Calculated properties

In experiments on GaP (F-43m), the highest zone-centre phonon is 364.2 cm⁻¹ (far-infrared ellipsometry).
Q: What does PW91 give for wurtzite GaP (remark: without LO-TO splitting)?
A: The maximum zone-center phonon frequency (no LO-TO splitting) is 358 cm⁻¹.

Task: estimate the vdW-DF-C09 result for Mg2Ni [Fm-3m, cubic] (remark: doubtful: it includes the strain energy of another functional's geometry).
Answer: energy relative to the P6222 phase 308.8 meV/atom

Q: What does PET-OMat-S (machine-learned potential) give for TiMoC [P3m1, trigonal]?
A: The formation enthalpy is -0.52 eV per atom.

Task: estimate the r2SCAN result for Zr2NbWC4 [C2/m, monoclinic] (+2.4% uniaxial strain parallel to [100]).
Answer: mean density of states in a window of roughly ±0.2 eV centred on EF 0.302 states/eV per atom, energy difference ΔE with respect to the unstrained lattice 9.237 meV/atom and uniaxial stress (tension positive) 10.68 GPa

Q: What does LDA give for Sc2InN3 [P-3m1, trigonal]?
A: The mean atomic volume is 11.4 Å³/atom.

As measured, Pd (Fm-3m) has a longitudinal speed of sound of 4.64 km/s (cubic, 0 K), a transverse speed of sound of 1900 m/s (fcc) and a Debye temperature of 274 K (compiled low-temperature limit).
Q: What does PBE give for Pd [Fm-3m, cubic]?
A: The speed of sound (longitudinal, polycrystalline) is 4.431 km s⁻¹, the transverse sound velocity vt of the polycrystalline aggregate is 1.943 km s⁻¹ and the θD^el is 263.1 K.

Q: What does PBE give for Sr3CaSe4 [Cmmm] (-1.6% biaxial strain in the (001) plane)?
A: The largest Se–ligand distance in the first coordination shell is 3.153 Å and the ε⊥ (normal to the (001) plane) is 1.072 %.

Q: What does MACE-MPA-0 (machine-learned potential) give for Hf2CN [R-3m, rhombohedral] (+1% biaxial strain in (0001), no Poisson relaxation)?
A: The energy difference ΔE with respect to the unstrained lattice is 5.017 meV/atom and the average in-plane stress (σxx + σyy)/2 (tensile > 0) is 6.492 GPa.

Task: estimate the optB86b-vdW result for SnGeS3Se [P1, triclinic] (+3% equibiaxial strain in (001)).
Answer: calculated lowest direct band-gap energy E_dir 1.936 eV

Task: estimate the PW91 result for MgHgZn3S5 [R3m, rhombohedral].
Answer: mean atomic volume 22.3 Å³/atom

Task: estimate the PBE+U result for CaSb2Co2O7 [C2].
Answer: largest single-site spin moment (m_max) 2.920 μ_B

Task: estimate the PBEsol result for a 2D sheet of WTiTe4.
Answer: mean density of states in a window of roughly ±0.2 eV centred on EF 0.682 states/eV per atom

When unstrained KLiTe (P4/nmm) is measured, the volume is 30.12 Å³/atom (diffraction).
Task: estimate the PBEsol result for KLiTe [P4/nmm, tetragonal] (-2% equibiaxial strain in (001)).
Answer: mean atomic volume 28.5 Å³/atom

Task: estimate the PBEsol result for LiNbO3-type ZnSnO3 (+2% uniaxial strain parallel to [11-20]).
Answer: mean atomic volume 11.4 Å³/atom

Task: estimate the r2SCAN result for Nb2WTiO8 [Pm] (-0.8% biaxial strain in the (001) plane).
Answer: largest Ti–ligand distance in the first coordination shell 2.017 Å and ε⊥ (normal to the (001) plane) 0.946 %

Task: estimate the PBE result for CoCuAl2 [Cmme, orthorhombic] (+3% equibiaxial strain in (001)).
Answer: a-axis length 5.171 Å, b-axis length 8.144 Å, c 4.978 Å, ρ 5.590 g/cm³, average nearest-neighbor distance 2.482 Å and d_min(Co–first shell) 2.474 Å

Task: estimate the r2SCAN result for Cu6AuSn [P4/mmm, tetragonal].
Answer: mean atomic volume 13.5 Å³/atom

Q: What does PBEsol give for FePtNi6 [Pmm2] (+2% biaxial strain in the (010) plane, other dimensions held) (remark: doubtful)?
A: The energy difference ΔE with respect to the unstrained lattice is 13.42 meV/atom.

Q: What does PET-OMAD-S+D3(BJ) (machine-learned potential) give for InGaAlAs3 [Cm] (remark: without LO-TO splitting)?
A: The maximum zone-center phonon frequency (no LO-TO splitting) is 355 cm⁻¹.

Q: What does LDA (VWN) give for FeCo2Pd [Pmm2, orthorhombic]?
A: The total magnetic moment per atom is 1.55 μB/atom.

Q: What does LDA give for a 2D sheet of Zr2SnPtSe8 (uniaxial strain of +1.6% parallel to the shortest primitive vector, no Poisson relaxation)?
A: The ionization potential (IP) is 5.69 eV.

Task: estimate the PBE result for ZrTi2GeO8 [Cm, monoclinic] (+4.5% [100]/[010] shear strain) (remark: doubtful).
Answer: average electron effective mass 1.02 m_0

Task: estimate the rSCAN result for NiPt [Pm-3m, cubic].
Answer: mean atomic volume 12.9 Å³/atom

Q: What does MACE-MPA-0 (machine-learned potential) give for Ag6O2ClI [P4/mmm, tetragonal]?
A: The lowest optical phonon frequency at Γ (imaginary shown as negative) is 23.40 cm⁻¹.